[DFT (PBE)] TiZr2HfO8 (space group Cm): theoretical direct gap E_g,dir = 3.066 eV
[HSE03] MoWS4, two-dimensional crystal: theoretical direct gap E_g,dir = 2.194 eV
[HSE06@PBE] β-silicon nitride (space group P6_3/m), started as P63: theoretical direct gap E_g,dir = 5.952 eV; vs observed: Si3N4 (γ, spinel, Fd-3m): band gap 5.05 eV
[HSE06@PBE] Bi4Te3Se3, two-dimensional crystal, +1.5% biaxial strain in its plane: theoretical direct gap E_g,dir = 1.648 eV
[HSE06@PBE] Ge3Si3P4As2, two-dimensional crystal, +2% biaxial strain in its plane: theoretical direct gap E_g,dir = 2.426 eV
[DFT (PBEsol)] ScInGa2O6 (space group R3), +2.25% biaxial strain in the (0001) plane, other dimensions held: theoretical direct gap E_g,dir = 2.476 eV
[HSE06@PBE] In4TeSe2S (space group P3m1): theoretical direct gap E_g,dir = 0.773 eV
[DFT (PBE)] Te2MoO9 (space group P-3m1), at 10 GPa: theoretical direct gap E_g,dir = 1.105 eV
[HSE06@PBE] ZrHfS4 (space group I-4m2): theoretical direct gap E_g,dir = 1.676 eV
[HSE06@PBE] Ge2As2Te5 (space group P-3m1), at 2 GPa: theoretical direct gap E_g,dir = 0.353 eV
[r2SCAN meta-GGA] aluminum sulfide (space group R-3), on the lattice of Cr2S3: theoretical direct gap E_g,dir = 2.885 eV; vs observed: unstrained Al2S3 (P61): band gap 4.1 eV
[HSE06@PBE] BaSrHf2O6 (space group Imm2), +3.38% shear strain between [100] and [010]: theoretical direct gap E_g,dir = 5.581 eV
[HSE03] AlNbO4 (space group Pnc2), -2.25% biaxial strain in the (100) plane, other dimensions held: theoretical direct gap E_g,dir = 4.694 eV
[r2SCAN meta-GGA] Cd2Zn2SeTe3 (space group R3m): theoretical direct gap E_g,dir = 0.886 eV
[HSE06@PBE] SrGa2HfO6 (space group R32): theoretical direct gap E_g,dir = 5.046 eV
[r2SCAN meta-GGA] SnO2 (space group P3121): theoretical direct gap E_g,dir = 2.431 eV; vs observed: SnO2 (rutile, P42/mnm): band gap 3.8 eV (powder, UV-vis-NIR diffuse reflectance)